With r2SCAN+rVV10 with HSE06 band edges, we obtain for Pna21 ZnCl2(010) on F-43m ZnS(110) an E_v(ZnCl2) - E_v(ZnS) of -1.83 eV and an E_c(ZnCl2) - E_c(ZnS) of 0.338 eV. With r²SCAN, we obtain for tetragonal GaTi2 in I4/mmm a volume of 16.2 Å^3/atom. As measured, GaTi2 (P63/mmc) has a volume of 16.15 Å³/atom (diffraction). With r2SCAN+rVV10, we obtain for P6_3mc CdSe(11-20) grown on P4_2/mnm MgSb2O6(001) a work of separation of 1.02 J m⁻², a shortest film–substrate distance of 2.14 Å and an interface dipole of -0.405 eV. With r2SCAN+rVV10 with HSE06 band edges, we obtain for Pnma YScO3(110) covered by Cmcm MgTi2O5(110) an E_v(MgTi2O5) - E_v(YScO3) of -0.557 eV and an E_c(MgTi2O5) - E_c(YScO3) of -2.41 eV. With r²SCAN, we obtain for Mn7C3 in Pnma a volume of 10.2 Å^3/atom. In experiments on it, the volume is 9.46 Å³/atom (298 K, diffraction). With r2SCAN+rVV10, we obtain for Im-3m Nb(110) grown on Fm-3m Li2Se(111) (remark: this method failed a lab check: work of separation) a work of separation of 0.720 J m⁻². Calculations on F-43m SiC(110) covered by P4_2/mnm SnO2(110) with r2SCAN+rVV10 with HSE06 band edges yield an E_v(SnO2) - E_v(SiC) of -1.79 eV and an E_c(SnO2) - E_c(SiC) of -1.16 eV. With r2SCAN+rVV10 with HSE06 band edges, we obtain for MoTeS on WS2 (remark: this method failed a lab check: barrier for holes) an E_v(WS2) - E_v(MoTeS) of 0.370 eV. Calculations on Y(0001) deposited on Sc2O3(110) (bixbyite type) with r2SCAN+rVV10 (remark: this method failed a lab check: a work of adhesion's change between two substrates) yield a work of separation of 1.73 J m⁻², a work of adhesion W_ad (at most 2γ_metal) of 1.73 J m⁻² and a Young contact angle θ_Y of 64.3 °. With r²SCAN, we obtain for tetragonal Mn3MgTbCa2As3O3 in P4/nmm an ε_misfit on Fe(001) (best match with symmetry retained) of 2.0 %, an area of the smallest cell lattice-matched to iron (001) to within 2% of 16 Å², a misfit strain ε on Fe(001) (optimal simple match with symmetry preserved) of 2.0 % and a lattice mismatch strain with Fe(001) at the best simple match of 2.0 %. Calculations on Pm-3m MgAg(110) on Fm-3m PbF2(110) with r2SCAN+rVV10 with HSE06 band edges (remark: this method failed a lab check: a barrier's change between two metals on one substrate) yield a barrier height Φ_Bn of 1.32 eV and a barrier height Φ_Bp of 4.11 eV. Calculations on hexagonal Sn2CuHf6 in P-62m with r2SCAN+rVV10 yield a modulus of rigidity (G) of 64 GPa and a Young's modulus (Y) of 164 GPa. With r2SCAN+rVV10 with HSE06 band edges, we obtain for Pm-3m FeCo(110) on a Fm-3m Li2S(110) substrate (remark: this method failed a lab check: a barrier's change between two metals on one substrate) a barrier height Φ_Bn of 1.14 eV and a barrier height Φ_Bp of 3.18 eV. Calculations on Pnma LaInO3(110) grown on Pnma GdScO3(110), lattice match 4 with r2SCAN+rVV10 yield a work of separation of 3.83 J m⁻², a shortest film–substrate distance of 2.08 Å and an interface dipole of -0.409 eV. With r2SCAN+rVV10, we obtain for Fm-3m Co2FeAl(111) grown on F-43m BAs(111)A, lattice match 3 a shortest film–substrate distance of 2.16 Å and an interface dipole of 0.134 eV. With r2SCAN+rVV10, we obtain for Fm-3m TiN(100) grown on P4_2/mnm CrO2(110) a work of separation of 2.88 J m⁻², a shortest film–substrate distance of 1.77 Å and a work function difference (TiN minus CrO2) of -3.19 eV.